| Formula | Space group | Case | lab value | Method | Remark | Heat of formation [eV/atom] |
|---|---|---|---|---|---|---|
| NaCoSiO4 | Pnma | - | - | PBE+U | - | -2.24 |
| ordered Na0.5Li0.5Ta0.5Nb0.5O3 | C2 | - | - | PBE | - | -2.60 |
| In2Al4N3Sb3 | P3m1 | - | - | r2SCAN | doubtful: it includes the strain energy of another functional's geometry | -0.30 |
| Pt3Cd3Ga2 | Pm | - | - | SCAN | doubtful: it includes the strain energy of another functional's geometry | -0.31 |
| Mg3S2Se | P31m | - | - | PET-OMat-S (machine-learned potential) | - | -1.36 |
| Ga4TeSe2S | P3m1 | - | - | PBE+D3(BJ) | - | -0.50 |
| TaSnSe4 | - | nanosheet | - | r2SCAN | - | -0.62 |
| ScNbO4 | P-4m2 | - | - | LDA | - | -3.32 |
| B11 ZrAg | P4/nmm | - | - | PBE | doubtful: it includes the strain energy of another functional's geometry | -0.11 |
| laurite (RuS2) | - | - | formation enthalpy -205.9 kJ/mol (298 K) | PBEsol | - | -0.72 |
| GdAuAl3 | I4mm | - | - | MACE-MPA-0 (machine-learned potential) | - | -0.60 |
| Sn2RuTaO6 | Fm-3m | - | - | r2SCAN | doubtful: it includes the strain energy of another functional's geometry | -1.68 |